Simulation summary

rVV10 gives C4H12F4O2Te2Pb2 in P-1, No. 2 (pressure: 4.5 GPa) a V/N of 10.3 Å^3/atom.

DFT (LDA) gives zinc aluminum hafnium nitride (ZnAl2HfN4) in Pm, No. 6 (remark: doubtful: it includes the strain energy of another functional's geometry) a formation enthalpy of -1.38 eV atom⁻¹.

r2SCAN+D3(BJ) predicts that C18H4Cl4As4S4 in P-1 has a V/N of 15.9 Å^3/atom.

BEEF-vdW predicts that WMo2Se2Te4 in P3m1, No. 156 has a V/N of 26.0 Å^3/atom.

DFT (LDA) predicts that A15 Cr3Rh ((001) in-plane biaxial strain of +1%) has a near-Fermi-level density of states (DOS, window half-width ≈ 0.2 eV) of 1.669 states/eV per atom.

LDA (VWN) gives chromium boride (CrB2) in R-3m, No. 166 a calculated E_gap of 0.00 eV. Experiment gives CrB2 (P6/mmm) a band gap of 0 eV (a metal, no gap).

DFT-PBEsol predicts that LiHg2AlSe4 in I-42m has a V/N of 25.8 Å^3/atom.

MACE-MPA-0 (machine-learned potential) predicts that EuSrTi2O6 in I-42m (+0.75% biaxial strain in the (001) plane) has a ΔE vs. the undeformed cell of 1.257 meV atom⁻¹ and an average in-plane normal stress (+ tensile, − compressive) of 2.182 GPa.